* Fe8Co2Ga (11-1) [C2/m]: DFT (r2SCAN) E_surf 2.53 J m-2
* NaBS2 [R-3c]: DFT (r2SCAN) net magnetic moment μ 0.00 μ_B/atom
* V6Cr5Ru [Immm]: DFT (r2SCAN) K_0 150 GPa
* TaNbB (101) [Cmcm]: r2SCAN+rVV10 electron work function 4.54 eV
* glaserite-type Rb1.5Na0.5RuO4: DFT (r2SCAN) cell volume per atom 17.9 Å³/atom
* Te2SO7 [Pmn21]: r2SCAN+rVV10 cell volume per atom 14.2 Å³/atom [expt.: volume 14.33 Å³/atom (diffraction)]
* Ta5Al3C [P63/mcm]: DFT (r2SCAN) shear modulus of elasticity 132 GPa, Young's modulus 323 GPa
* InAl2As3 [Cc]: HSE06 with spin-orbit coupling where it matters, at 300 K valence-band DOS effective mass m_d* from HSE06 0.73 m_0
* ordered Hf0.5Zr0.5 [P-6m2]: DFT (r2SCAN) cell volume per atom 22.9 Å³/atom
* Cd3BeSe4 [I-42m]: r2SCAN+rVV10 net magnetic moment μ 0.00 μ_B/atom
* Y3Te2S2 [C2/m]: Eliashberg theory (on r2SCAN's linear response, with PBEsol's spin-orbit correction) Sommerfeld coefficient γ (r2SCAN, SOC-corrected where applicable) 5.10 mJ/(mol K²), anisotropic Eliashberg Tc with the r2SCAN functional (incl. SOC correction, if any) 0.0 K, λ_e-ph 0.25, r2SCAN superconducting transition temperature from isotropic Eliashberg theory including any spin-orbit correction 0.0 K, λ⟨ω²⟩ (r2SCAN, with any SOC correction) 92 meV², ω_ln 15.3 meV
* BaCaSn [Pnma], temperature: 600, carriers: holes, doping: 19: r2SCAN's bands with HSE06's correction to the gap (with spin-orbit coupling) calculated band gap including spin-orbit coupling 0.59 eV
* sulvanite-type Cu3TaSe4 [P-43m]: r2SCAN's bands fitted to HSE06's (with spin-orbit coupling) band gap used in the calculation (HSE06 with spin-orbit coupling) 2.38 eV
* wurtsalt ZnZrN2 [P3m1]: TASK calculated direct–fundamental bandgap difference (TASK) 0.65 eV
* CaLa4Si3O13 [P63]: Meep, on r2SCAN with the gap of HSE06 extinction ratio of the wire grid at 193 nm 0.5 dB, transmittance of the wire-grid polariser at a wavelength of 193 nm 94 %
* Lu3BO6 [Cmc21]: hybrid DFT (HSE06) calculated smallest direct gap 6.35 eV, crystallographic density D_x 9.07 g/cm^3, energy relative to competing phases 77 meV/atom